formula, symmetry, experiment, theory, remark, volume per atom [Å³ per atom]
In₂GeSnO₇, No. 8, -, MACE-MPA-0 (machine-learned potential), -, 14.3
KYSn2O6, Fm-3m, -, DFT (r2SCAN), -, 13.1
antifluorite Li₂Te, -, volume = 22.93 Å³/atom (diffraction), DFT-PBEsol, -, 22.3
Pb2NBr, R-3m, -, DFT-PBE, -, 24.3
C15 ZrFe₂, -, volume = 14.83 Å³/atom (diffraction), EAM (force field), -, 13.7
Ga₅PAs₂Sb₂, No. 8, -, DFT (LDA), -, 23.8
rhodochrosite (MnCO₃), -, volume = 10.32 Å³/atom (diffraction), PET-OMat-S (machine-learned potential), not the ground state, 10.8
ordered MgS₀.₅Se₀.₅, No. 123, -, DFT-PBEsol, -, 18.8